Computed values

HSE06 gives WAl5 (space group P6322) a D(E) averaged from about 0.4 eV below to about 0.4 eV above EF of 0.146 states/eV per atom. HSE06 predicts that Ti3MoWAl (space group I4/mmm) has a D(E) averaged from about 0.4 eV below to about 0.4 eV above EF of 0.721 states/eV per atom. PBEsol predicts that TaMoB2 (space group C2) has a D(E) averaged from about 0.4 eV below to about 0.4 eV above EF of 0.350 states/eV per atom. optB88-vdW predicts that Ca2Co4B4ON (space group Cmmm) has a D(E) averaged from about 0.4 eV below to about 0.4 eV above EF of 0.540 states/eV per atom. OFR2 gives NbPd3 (space group Fmmm) a D(E) averaged from about 0.4 eV below to about 0.4 eV above EF of 0.499 states/eV per atom. vdW-DF-cx gives L12 Pt3Cu (space group Pm-3m) (remark: doubtful) a D(E) averaged from about 0.4 eV below to about 0.4 eV above EF of 0.850 states/eV per atom. r2SCAN predicts that Au3C (space group R-3m) has a D(E) averaged from about 0.4 eV below to about 0.4 eV above EF of 0.437 states/eV per atom. PBEsol predicts that Mn3AgN (space group P-4m2) has a D(E) averaged from about 0.4 eV below to about 0.4 eV above EF of 0.828 states/eV per atom and a largest atomic spin magnetic moment of 2.641 μB. Experimentally, Mn3AgN (Pm-3m) has an ordered moment of 3.1 μB (powder, for Mn, 4.2 K, neutron diffraction).